DFT results

AgGaSe₂ (No. 72) by HSE06+D3 -> theoretical band gap 2.1 eV [measured: AgGaSe2 (I-42d): band gap 1.83 eV]
LuMnOTe₂ (No. 12) by HSE06 hybrid DFT -> theoretical band gap 0.0 eV